## monoclinic ordered Y₃Sc₀.₅In₀.₅N₄ [P2/m]
PBE+rVV10L results
harmonic mean of the directional hole effective masses: 0.435 m0

## rhombohedral GeHf₃C₃Sn [R3m]
PET-OMAD-S (machine-learned potential) results
V/N: 17.7 Å³ per atom

## trigonal ordered SnSSe₀.₅Te₀.₅ [P3m1], P3m1 order with 30% unlike pairs
PBEsol+D3 results
near-Fermi-level density of states (DOS, window half-width ≈ 0.4 eV): 0.253 states/eV per atom

## trigonal ordered GaTe₀.₂₅Se₀.₇₅ [P3̄m1], P-3m1 order with 0% unlike pairs
DFT (LDA) results
ΔE_f: -0.47 eV atom⁻¹

## ordered SnS₀.₇₅Se₀.₂₅, free-standing 2D crystal, +1.5% biaxial strain in its plane
DFT-PBEsol results
calculated E_g^dir: 1.002 eV

## orthorhombic MgCuSe₂ [Pmn2₁]
PET-OMat-S (machine-learned potential) results
remark: without LO-TO splitting
highest Γ-point phonon frequency: 276 cm⁻¹

## Ga2AlSbAs2 [Imm2]
DFT-PBEsol results
theoretical density: 4.897 g/cm3
mean distance to the closest neighbouring atom: 2.501 Å
unit cell dimension a: 4.125 Å
cell parameter along the b axis: 4.127 Å
lattice constant c: 17.45 Å
⟨d_NN⟩ (Sb site, 4-fold coordination): 2.613 Å

## monoclinic In₄Ga₂P₃As₃ [Cm]
DFT-r2SCAN results
V/N: 25.1 Å³ per atom

## orthorhombic ZrSbH₃ [Cmcm]
PET-OMat-S (machine-learned potential) results
bulk elastic modulus: 74 GPa

## orthorhombic FeCo₂Pd [Pmmm]
EAM (force field) results
bulk elastic modulus: 167 GPa

## tetragonal ScTaMnCo [P4mm]
PET-OMat-S (machine-learned potential) results
shear modulus (VRH average): 70.34 GPa
Young's modulus E in the Hill approximation: 183.0 GPa
C11: 286.9 GPa
C12: 110.4 GPa
C13: 82.08 GPa
C33: 261.4 GPa

## perovskite-type RbNbO₃ [Amm2], -3% biaxial strain in the (001) plane
GW (G0W0 from PBE) results
calculated band gap E_g: 3.60 eV

## hexagonal ZrCo₃B₂ [P6/mmm], -1% uniaxial strain along [11-20]
DFT-r2SCAN results
lowest optical-branch frequency at the BZ center (negative for an imaginary mode): 142.1 cm⁻¹

## rhombohedral Ba₂Hf₇O₁₆ [R3̄]
DFT-PBEsol results
V/N: 12.8 Å³ per atom

## rock-salt InN [Fm3̄m]
rev-vdW-DF2 results
remark: doubtful
near-Fermi-level density of states (DOS, window half-width ≈ 0.2 eV): 0.014 states/eV per atom

## hexagonal PbCaO₂ [P6̄m2]
r2SCAN+D3(BJ) results
ΔE_f: -2.03 eV atom⁻¹

## tetragonal Ga₄NP₃ [P4̄m2], +2.25% shear strain between [100] and [001]
PET-OMAD-S (machine-learned potential) results
total energy per atom referenced to zero strain: 1.846 meV/atom
shear stress component: 1.493 GPa

## trigonal ordered Ta₀.₅Nb₀.₅N [P3̄m1]
PET-OMat-S (machine-learned potential) results
bulk elastic modulus: 314 GPa

## cubic FeSi [F4̄3m]
PET-OMat-S (machine-learned potential) results
ΔE_f: 0.71 eV atom⁻¹
observed: FeSi (P213): formation enthalpy = -80.39 kJ/mol (298 K, calorimetry by Körber and Oelsen)

## monoclinic ordered HfW₀.₅Mo₀.₅N₂ [C2/m], at 4.5 GPa
AM05 results
near-Fermi-level density of states (DOS, window half-width ≈ 0.2 eV): 0.242 states/eV per atom

## Ge
DFT (LDA) results
bulk elastic modulus: 73 GPa
observed: bulk modulus = 77.2 GPa (isothermal)

## orthorhombic Ni₄As₃Bi [Pmm2], -0.5% uniaxial strain along [100]
DFT-PBEsol results
near-Fermi-level density of states (DOS, window half-width ≈ 0.2 eV): 0.637 states/eV per atom

## B-α CsSnI₃, -2% uniaxial strain along [001]
DFT-PBEsol results
remark: doubtful
total energy per atom referenced to zero strain: 2.763 meV/atom

## Cs4ZnCl6 [Im-3m]
DFT-PBEsol results
C44: 9.40 GPa

## Zn2SeTe [P3m1], -0.5% biaxial strain in the (11-20) plane
DFT-HSE06 results
calculated band gap E_g: 1.27 eV
observed: unstrained ZnSe0.5Te0.5 (alloy, F-43m): band gap = 2.12 eV

## beta-GaSe [P6₃/mmc]
r2SCAN+D3(BJ) results
calculated band gap E_g: 1.49 eV
observed: band gap = 2.01 eV (295 K, photoluminescence peak)

## monoclinic ordered Hg₀.₃₇₅Zn₀.₆₂₅Se [Pm], -1% biaxial strain in the (001) plane
PET-MAD-S 1.6 (machine-learned potential) results
total energy per atom referenced to zero strain: 1.517 meV/atom
mean biaxial stress (tension positive): -0.972 GPa

## orthorhombic ordered As₂S₂Te₀.₅Se₀.₅ [Imm2]
DFT (LDA) results
calculated E_g^dir: 1.515 eV

## monoclinic ordered WS₀.₂₅Se₁.₅Te₀.₂₅ [Cm], -1.5% biaxial strain in the (100) plane
r2SCAN+D3(BJ) results
calculated band gap E_g: 1.06 eV

## hexagonal AgAl [P6₃/mmc], on the lattice of CoAl
DFT-PBEsol results
ρλ along the c-axis: 9.000 10⁻¹⁶ Ω m²

## hexagonal RbMgF₃, -1.2% biaxial strain in the (0001) plane
PBE0@PBE results
calculated E_g^dir: 10.18 eV

## Cu3SbSe4 [R3m]
DFT-PBE results
near-Fermi-level density of states (DOS, window half-width ≈ 0.2 eV): 0.599 states/eV per atom